Crystal; Space group; Functional; Result; experimental value
Ir3Co3Al2; P-6m2; MACE-MPA-0 (machine-learned potential); "Voigt–Reuss–Hill shear modulus 77.35 GPa; E_Hill 207.2 GPa; elastic stiffness c11 331.7 GPa; elastic stiffness c12 172.7 GPa; elastic stiffness c13 138.4 GPa; elastic stiffness c33 370.3 GPa"; -
GaInO3; R-3; PBEsol; "Voigt–Reuss–Hill shear modulus 74.66 GPa; E_Hill 198.0 GPa; elastic stiffness c11 323.0 GPa; elastic stiffness c12 160.0 GPa; elastic stiffness c13 120.0 GPa; elastic stiffness c33 272.6 GPa"; -
In2Ga5P5As2; R3m; GFN1-xTB (tight binding); "Voigt–Reuss–Hill shear modulus 33.06 GPa; E_Hill 85.39 GPa; elastic stiffness c11 115.3 GPa; elastic stiffness c12 45.79 GPa; elastic stiffness c13 40.16 GPa; elastic stiffness c33 131.5 GPa"; -
In2AlPAs2; Cm; PET-MAD-S 1.6+D3(BJ) (machine-learned potential); "Voigt–Reuss–Hill shear modulus 31.55 GPa; E_Hill 81.52 GPa; Voigt-Reuss-Hill Poisson ratio ν_VRH 0.292; Vickers hardness H_V from an empirical formula 4.763 GPa; longitudinal wave velocity of the polycrystalline aggregate 4.726 km s⁻¹; isotropic aggregate V_S 2.561 km s⁻¹"; -
PtNi6; C2/m; MEAM (force field); "Voigt–Reuss–Hill shear modulus 79.54 GPa; E_Hill 210.4 GPa"; -
LiInW2O6; Fm-3m; PET-MAD-S 1.6 (machine-learned potential); "Voigt–Reuss–Hill shear modulus 99.68 GPa; E_Hill 259.7 GPa; maximum phonon frequency at Γ (simulation cell) 810.9 cm⁻¹; Voigt-Reuss-Hill Poisson ratio ν_VRH 0.303; longitudinal wave velocity of the polycrystalline aggregate 6.623 km s⁻¹; isotropic aggregate V_S 3.522 km s⁻¹"; -
Cd4TeS3; P-43m; PBE; "Voigt–Reuss–Hill shear modulus 15.75 GPa; E_Hill 42.59 GPa; enthalpy of mixing ΔH_mix from the F-43m end members CdTe and CdS 30.52 meV atom⁻¹; Voigt-Reuss-Hill Poisson ratio ν_VRH 0.352; longitudinal wave velocity of the polycrystalline aggregate 3.748 km s⁻¹; isotropic aggregate V_S 1.790 km s⁻¹"; -
Ti4Al3Si5; Cm; MACE-MPA-0 (machine-learned potential); "Voigt–Reuss–Hill shear modulus 87.75 GPa; E_Hill 214.5 GPa; maximum phonon frequency at Γ (simulation cell) 403.8 cm⁻¹; enthalpy of mixing ΔH_mix from the Cmcm end members TiSi2 and TiAl2 9.097 meV atom⁻¹; Voigt-Reuss-Hill Poisson ratio ν_VRH 0.222; longitudinal wave velocity of the polycrystalline aggregate 7.974 km s⁻¹"; -
RhMnS4; P2_1/c; PET-OMat-S (machine-learned potential); "Voigt–Reuss–Hill shear modulus 124.4 GPa; E_Hill 295.4 GPa; Voigt-Reuss-Hill Poisson ratio ν_VRH 0.187; longitudinal wave velocity of the polycrystalline aggregate 7.646 km s⁻¹; isotropic aggregate V_S 4.744 km s⁻¹; elastic-constant Debye temperature T_D 641.2 K"; -
Sb4As2PNF2; Cm; PET-MAD-S 1.6 (machine-learned potential); "Voigt–Reuss–Hill shear modulus 12.94 GPa; E_Hill 31.46 GPa; maximum phonon frequency at Γ (simulation cell) 561.8 cm⁻¹"; -
Al4B4N4AsP3; P-6m2; PBE+D3(BJ); "Voigt–Reuss–Hill shear modulus 49.14 GPa; E_Hill 123.0 GPa; elastic stiffness c11 433.6 GPa; elastic stiffness c12 159.6 GPa; elastic stiffness c13 0.44 GPa; elastic stiffness c33 32.83 GPa"; -
ZnO; F-43m; PBEsol; "Voigt–Reuss–Hill shear modulus 39.80 GPa; E_Hill 109.4 GPa; elastic stiffness c11 171.1 GPa; elastic stiffness c12 132.2 GPa; elastic stiffness c44 64.00 GPa"; ZnO (P63mc): shear modulus = 47 GPa, Young's modulus = 123 GPa (298 K, isotropic average from single-crystal elastic constants)
Zn2PBr; P3m1; PET-MAD-S 1.6+D3(BJ) (machine-learned potential); "Voigt–Reuss–Hill shear modulus 17.69 GPa; E_Hill 46.14 GPa; elastic stiffness c11 101.5 GPa; elastic stiffness c12 42.29 GPa; elastic stiffness c13 11.27 GPa; elastic stiffness c33 52.22 GPa"; -
MgZn2SiO5; P4/nmm; SevenNet-l3i5 (machine-learned potential); "Voigt–Reuss–Hill shear modulus 52.96 GPa; E_Hill 142.2 GPa; elastic stiffness c11 246.3 GPa; elastic stiffness c12 85.74 GPa; elastic stiffness c13 125.6 GPa; elastic stiffness c33 192.7 GPa"; -
WSiC2; P3m1; PET-OMat-S (machine-learned potential); "Voigt–Reuss–Hill shear modulus 80.23 GPa; E_Hill 214.3 GPa; elastic stiffness c11 331.1 GPa; elastic stiffness c12 176.5 GPa; elastic stiffness c13 121.7 GPa; elastic stiffness c33 457.9 GPa"; -
Pb2ZrTiO6; P4mm; PBEsol; "Voigt–Reuss–Hill shear modulus 45.29 GPa; E_Hill 119.9 GPa; elastic stiffness c11 247.3 GPa; elastic stiffness c12 81.19 GPa; elastic stiffness c13 83.57 GPa; elastic stiffness c33 111.6 GPa"; PbZr0.5Ti0.5O3 (alloy): shear modulus = 30 GPa (ceramic, sample possibly porous)
ordered GeSe0.5S0.5; Pm; rev-vdW-DF2; "Voigt–Reuss–Hill shear modulus 25.65 GPa; E_Hill 63.71 GPa; enthalpy of mixing ΔH_mix from the R3m end members GeS and GeSe 8.188 meV atom⁻¹; Voigt-Reuss-Hill Poisson ratio ν_VRH 0.242; longitudinal wave velocity of the polycrystalline aggregate 4.010 km s⁻¹; isotropic aggregate V_S 2.339 km s⁻¹"; -
PtAuSn8; C222; PET-MAD-S 1.6 (machine-learned potential); "Voigt–Reuss–Hill shear modulus 22.08 GPa; E_Hill 58.30 GPa"; -
CdHgSSe; P3m1; Stillinger-Weber (force field); "Voigt–Reuss–Hill shear modulus 27.85 GPa; E_Hill 72.25 GPa; elastic stiffness c11 99.77 GPa; elastic stiffness c12 42.68 GPa; elastic stiffness c13 36.99 GPa; elastic stiffness c33 101.1 GPa"; -
Cs3KCl2I2; I4/mmm; PET-OMAD-S (machine-learned potential); "Voigt–Reuss–Hill shear modulus 5.67 GPa; E_Hill 14.87 GPa; maximum phonon frequency at Γ (simulation cell) 140.4 cm⁻¹; Voigt-Reuss-Hill Poisson ratio ν_VRH 0.312; longitudinal wave velocity of the polycrystalline aggregate 2.481 km s⁻¹; isotropic aggregate V_S 1.296 km s⁻¹"; -
ordered Cd0.8Hg0.2Se; Imm2; PET-OMat-S+D3(BJ) (machine-learned potential); "Voigt–Reuss–Hill shear modulus 13.64 GPa; E_Hill 37.45 GPa; maximum phonon frequency at Γ (simulation cell) 191.7 cm⁻¹; Voigt-Reuss-Hill Poisson ratio ν_VRH 0.373; longitudinal wave velocity of the polycrystalline aggregate 3.349 km s⁻¹; isotropic aggregate V_S 1.506 km s⁻¹"; -
GaAl2As3; Imm2; PBE+D3; "Voigt–Reuss–Hill shear modulus 40.21 GPa; E_Hill 101.1 GPa"; -
ordered InSe0.5S0.5; P-6m2; PBE+D3(BJ); "Voigt–Reuss–Hill shear modulus 16.17 GPa; E_Hill 41.10 GPa; elastic stiffness c11 70.00 GPa; elastic stiffness c12 24.58 GPa"; -
Ta2VC3; Immm; PET-MAD-S 1.6 (machine-learned potential); "Voigt–Reuss–Hill shear modulus 159.3 GPa; E_Hill 394.2 GPa; Voigt-Reuss-Hill Poisson ratio ν_VRH 0.237; longitudinal wave velocity of the polycrystalline aggregate 6.231 km s⁻¹; isotropic aggregate V_S 3.657 km s⁻¹; elastic-constant Debye temperature T_D 552.4 K"; -
HfZrMo3W; R3m; SevenNet-0 (machine-learned potential); "Voigt–Reuss–Hill shear modulus 38.09 GPa; E_Hill 107.5 GPa; maximum phonon frequency at Γ (simulation cell) 225.2 cm⁻¹; enthalpy of mixing ΔH_mix from the F-43m end members HfZrW4 and HfZrMo4 -1.044 meV atom⁻¹; Voigt-Reuss-Hill Poisson ratio ν_VRH 0.410; longitudinal wave velocity of the polycrystalline aggregate 4.742 km s⁻¹"; -
La2GeI2; C2/m; PBE+D3(BJ); "Voigt–Reuss–Hill shear modulus 13.90 GPa; E_Hill 35.00 GPa; Voigt-Reuss-Hill Poisson ratio ν_VRH 0.259"; -
NbIn3N4; Pm-3m; PET-OMAD-S (machine-learned potential); "Voigt–Reuss–Hill shear modulus 78.63 GPa; E_Hill 207.6 GPa; maximum phonon frequency at Γ (simulation cell) 505.9 cm⁻¹; enthalpy of mixing ΔH_mix from the Fm-3m end members InN and NbN 214.4 meV atom⁻¹"; -
NbW2Mo3; Cmm2; PET-OMat-S (machine-learned potential); "Voigt–Reuss–Hill shear modulus 105.7 GPa; E_Hill 277.9 GPa; Voigt-Reuss-Hill Poisson ratio ν_VRH 0.315; longitudinal wave velocity of the polycrystalline aggregate 5.543 km s⁻¹; isotropic aggregate V_S 2.883 km s⁻¹; elastic-constant Debye temperature T_D 378.9 K"; -
Al5GaP2As4; Cm; GFN1-xTB (tight binding); "Voigt–Reuss–Hill shear modulus 31.73 GPa; E_Hill 82.22 GPa; maximum phonon frequency at Γ (simulation cell) 404.0 cm⁻¹; enthalpy of mixing ΔH_mix from the Imm2 end members Ga3PAs2 and Al3PAs2 -20.31 meV atom⁻¹; Voigt-Reuss-Hill Poisson ratio ν_VRH 0.296; Vickers hardness H_V from an empirical formula 4.791 GPa"; -
InAs; -; MACE-MPA-0 (machine-learned potential); "Voigt–Reuss–Hill shear modulus 20.47 GPa; E_Hill 54.36 GPa; elastic stiffness c11 67.76 GPa; elastic stiffness c12 44.92 GPa; elastic stiffness c44 30.26 GPa; Voigt-Reuss-Hill Poisson ratio ν_VRH 0.328"; shear modulus = 28 GPa, Young's modulus = 76 GPa (polycrystal), C11 = 83.3 GPa (cubic ZnS structure), C12 = 45.3 GPa (single crystal, 300 K), C44 = 39.59 GPa, Poisson's ratio = 0.28 (polycrystal)
Pd4Ni2SnGe2; Pm; MACE-MPA-0 (machine-learned potential); "Voigt–Reuss–Hill shear modulus 39.32 GPa; E_Hill 108.0 GPa; maximum phonon frequency at Γ (simulation cell) 257.4 cm⁻¹; Voigt-Reuss-Hill Poisson ratio ν_VRH 0.374; longitudinal wave velocity of the polycrystalline aggregate 4.450 km s⁻¹; isotropic aggregate V_S 1.997 km s⁻¹"; -
InGaB6Sb8; Amm2; PET-OMat-S (machine-learned potential); "Voigt–Reuss–Hill shear modulus 46.56 GPa; E_Hill 115.8 GPa; maximum phonon frequency at Γ (simulation cell) 571.5 cm⁻¹; enthalpy of mixing ΔH_mix from the Pmm2 end members InB3Sb4 and GaB3Sb4 7.066 meV atom⁻¹; Voigt-Reuss-Hill Poisson ratio ν_VRH 0.243; Vickers hardness H_V from an empirical formula 7.030 GPa"; -